DFT results

We ran DFT-PBEsol on PbCaTi2O6 in Pmm2 and found that its mean atomic volume is 12.6 A^3/atom. When ordered MoS0.25Te1.75 in No. 8 is calculated with rev-vdW-DF2, the shortest Te–neighbor distance in the first coordination shell is 2.719 Å and the maximum first-shell bond length around tellurium is 2.754 Å. We ran DFT (LDA) on CsTiTeSe in No. 25 and found that its total magnetic moment per atom is 0.25 Bohr magnetons per atom. When Ag5CuSn2 in No. 6 (-1.2% strain applied along the [001] axis) is calculated with DFT-PBE, the calculated E_gap is 0.00 eV. We ran Stillinger-Weber (force field) on ordered Cd0.5Hg0.5S0.5Te0.5 in No. 156 (+2.4% strain applied along the [0001] axis) and found that its E_strained − E_unstrained is 3.458 meV/atom and its applied uniaxial stress (σ > 0 for tension) is 1.601 GPa. We ran DFT-PBE on ordered W0.25Mo0.75SeTe in No. 44 and found that its electron band mass is 0.57 m₀. We ran PET-OMat-S (machine-learned potential) on CoAl in No. 12 (+2% isotropic strain within the (010) plane) and found that its mean atomic volume is 12.4 A^3/atom. When spinel LiV2O4 (+1.5% isotropic strain within the (001) plane) is calculated with DFT-r2SCAN, the mean atomic volume is 10.1 A^3/atom. As measured, unstrained LiV2O4 (Fd-3m) has a volume of 10.00 Å³/atom (295 K, diffraction). When La2Ru3Fe3Si4 in No. 10 is calculated with vdW-DF-cx (remark: doubtful: it includes the strain energy of another functional's geometry), the formation energy per atom is -0.53 eV atom⁻¹. We ran DFT-PBE on PtAg3 in No. 221 and found that its mean atomic volume is 17.2 A^3/atom. When GaAlB2N4 in Amm2 (+1% uniaxial strain along [100]) is calculated with DFT-r2SCAN (remark: doubtful), the electron band mass is 0.59 m₀. We ran MACE-MPA-0 (machine-learned potential) on ordered SnSe1.5S0.5 in No. 166 and found that its mean atomic volume is 26.9 A^3/atom. When ordered Hf0.5Ti0.5N in No. 123 is calculated with DFT-PBEsol, the a-axis lattice constant is 3.094 Å, the lattice parameter c is 4.366 Å, the volumetric mass density is 10.11 g/cm^3, the average nearest-neighbor distance is 2.183 Å, the shortest Ti–neighbor distance in the first coordination shell is 2.183 Å and the maximum first-shell bond length around titanium is 2.188 Å. We ran DFT (LDA) on CuGaSeTe in I212121 (+3% biaxial strain in the (001) plane) and found that its E_strained − E_unstrained is 10.41 meV/atom and its mean in-plane normal stress in the tension-positive convention is 2.309 GPa. When LuSi2NbO8 in No. 119 is calculated with DFT (LDA), the calculated E_gap is 2.64 eV. We ran DFT-PBE on B2 CoFe in Pm-3m (-1% uniaxial strain along [110]) (remark: without LO-TO splitting) and found that its highest-frequency Γ mode without LO–TO splitting is 245 cm⁻¹. When HfV4S5Se5 in P3m1 (at 2 GPa) is calculated with optB86b-vdW, the calculated E_gap is 0.00 eV. When NiBi2SnO6 in No. 146 is calculated with DFT-PBEsol, the total magnetic moment per atom is 0.20 Bohr magnetons per atom. When L12 Pt3Mn in Pm-3m is calculated with DFT (LDA), the total magnetic moment per atom is 1.03 Bohr magnetons per atom. Measurements on it find a saturation moment per atom of 1.03 μB (Cu3Au type, 77 K). When BiSbSeTe2 in No. 12 is calculated with DFT (LDA), the mean atomic volume is 30.1 A^3/atom. When PbCdSSe in No. 186 (-0.75% strain applied along the [0001] axis) is calculated with DFT-PBE, the frequency of the lowest Γ-point optical mode (negative values denote imaginary frequencies) is 11.29 cm⁻¹. We ran DFT-r2SCAN on Ca2MnP2O9 in No. 15 and found that its largest atomic spin magnetic moment is 2.850 μ_B. When Ta2WMoSe8 in P3m1 (-3% biaxial strain in the (0001) plane) is calculated with PBE+D3(BJ), the mean atomic volume is 19.6 A^3/atom. We ran DFT-r2SCAN on ThRu3Si2 in No. 191 (+3% biaxial (11-20) strain at constant perpendicular cell length) and found that its average nearest-neighbor distance is 2.602 Å, its shortest Th–neighbor distance in the first coordination shell is 3.286 Å and its maximum first-shell bond length around thorium is 3.667 Å. When TiRuIrAl in P4mm (+3% uniaxial strain along [001]) is calculated with DFT-PBE (remark: doubtful), the E_strained − E_unstrained is 12.73 meV/atom. When Fe3PtNi8 in Pmmm is calculated with DFT-PBEsol, the maximum first-shell bond length around nickel is 2.575 Å. We ran DFT-PBEsol on ordered Ga1.5Al0.5NSb in No. 8 and found that its mean atomic volume is 18.3 A^3/atom. We ran HSE06@PBE on ordered Ga0.5Al0.5N in No. 156 (-2.4% isotropic strain within the (0001) plane) and found that its calculated lowest direct bandgap is 4.121 eV. We ran DFT-PBEsol on NaCuVN2 in No. 115 and found that its average DOS within approximately ±0.2 eV of the Fermi level is 0.381 states/eV per atom, its near-EF spin polarization is 22.52 % and its largest atomic spin magnetic moment is 0.751 μ_B. When ordered Hf0.25Zr0.75O2 in No. 38 (+0.75% isotropic strain within the (001) plane) is calculated with DFT (LDA), the calculated lowest direct bandgap is 4.002 eV. We ran r²SCAN+rVV10 on 1T-TiS2 in P-3m1 (+1% biaxial strain in the (0001) plane) and found that its mean atomic volume is 19.5 A^3/atom. In the lab, unstrained TiS2 (P-3m1) shows a volume of 18.96 Å³/atom (diffraction). When ScBiAl2O6 in No. 121 (at 5 gigapascals) is calculated with DFT (LDA), the a-axis lattice constant is 5.096 Å, the lattice parameter c is 7.360 Å, the volumetric mass density is 7.017 g/cm^3 and the average nearest-neighbor distance is 1.938 Å.